First-principles data

| Formula | Space group | System | experimental value | Functional | Result |
|---|---|---|---|---|---|
| SbO(PO₄) | C2/c | - | - | r2SCAN+rVV10 | theoretical Eg 3.7 eV |
| OsSbAs | Pmn21 | (100) surface | - | r2SCAN+rVV10 | γ_surf 1.8 J m-2 |
| NaNi6In13 | I-4m2 | (112) surface | - | r²SCAN | Ead (intact CO₂, r2SCAN) -0.47 eV |
| In₅Te | Cm | - | - | r²SCAN | enthalpy of formation -0.1 eV/atom |
| Al₄SbAs₃ | I4̄2m | - | - | r2SCAN+rVV10 | enthalpy of formation -0.5 eV/atom |
| scheelite CaWO₄ | - | - | - | a hybrid's calculation of manganese's light (HSE06 ΔSCF on r2SCAN+U's structure, scaled to measurement) | luminescence energy of divalent manganese 2.33 eV |
| CaLaAsTe | P4/mmm | - | - | PBEsol | total magnetic moment per atom 0.0 μB per atom |
| Pb₄Al₂O₇ | P3̄ | - | - | vdW-DF-cx | enthalpy of formation -1.9 eV/atom |
| ZrSnO₄ | P2₁2₁2 | - | - | PBEsol, with faces that a learned potential relaxed and DFT didn't | 5 nm particle formation energy from slabs optimized with a machine learning potential rather than DFT -2.416 eV/atom |
| Li₈Ba₃Ca₃Si₄N₁₂ | P2 | - | - | r²SCAN | optical dielectric constant calculated with r2SCAN 4.99 |
| CaO | P63/mmc | - | CaO (halite, Fm-3m): bulk modulus 111 GPa (static compression) | r²SCAN | K0 115 GPa |
| Zn₂Mo₃O₈ | P6₃mc | - | - | r2SCAN+U+rVV10 | mass density 6.40 g cm⁻³; energy above the convex hull of competing phases 87 meV per atom |